| crystal | space group | method | volume [Å³/atom] | observed |
|---|---|---|---|---|
| tetragonal Ti₃CN₂ | P4/nmm, No. 129 | DFT-r2SCAN | 9.7 | - |
| rhombohedral InSbSnS | R3m, No. 160 | DFT-r2SCAN | 30.9 | - |
| tetragonal ordered K₀.₇₅Rb₀.₂₅LiTe | I4mm, No. 107 | DFT-r2SCAN | 30.7 | - |
| orthorhombic HfZrCu₃ | Cmcm, No. 63 | DFT-r2SCAN | 15.9 | - |
| TiCoAl4 | Amm2 | MACE-MPA-0 (machine-learned potential) | 14.6 | - |
| tetragonal RhCo₂Pt | I4̄m2, No. 119 | DFT-PBEsol | 12.6 | - |
| monoclinic ordered Zn₀.₂Cd₀.₈S₀.₄Te₀.₆ | Cm, No. 8 | DFT-HSE06 | 29.6 | - |
| Ca4Sn8Bi5Sb3 | Cm | DFT-PBEsol | 27.9 | - |
| orthorhombic H₂HgNCl | Pmma, No. 51 | DFT (LDA) | 13.8 | - |
| Sc3Ir2Sn | P4/mmm | DFT-r2SCAN | 18.8 | - |
| hexagonal La₃Au₂Ag₃ | P6̄2m, No. 189 | DFT-PBEsol | 24.5 | - |
| monoclinic ordered Mo₀.₅W₀.₅Pt₂Si₃ | Pm, No. 6 | MS0 | 14.5 | - |
| tetragonal BaFeCoP₂ | I4̄m2, No. 119 | DFT-r2SCAN | 17.6 | - |
| orthorhombic ordered Zn₀.₂₅Hg₀.₇₅S₀.₂₅Se₀.₂₅Te₀.₅ | Fmm2, No. 42 | PET-OMat-S (machine-learned potential) | 30.8 | - |
| cubic LiF | Fm3̄m, No. 225 | DFT-r2SCAN | 7.9 | volume = 8.17 Å³/atom (diffraction) |
| rhombohedral Ca₄Ag₂AuBi | R3̄m, No. 166 | vdW-DF-cx | 25.2 | - |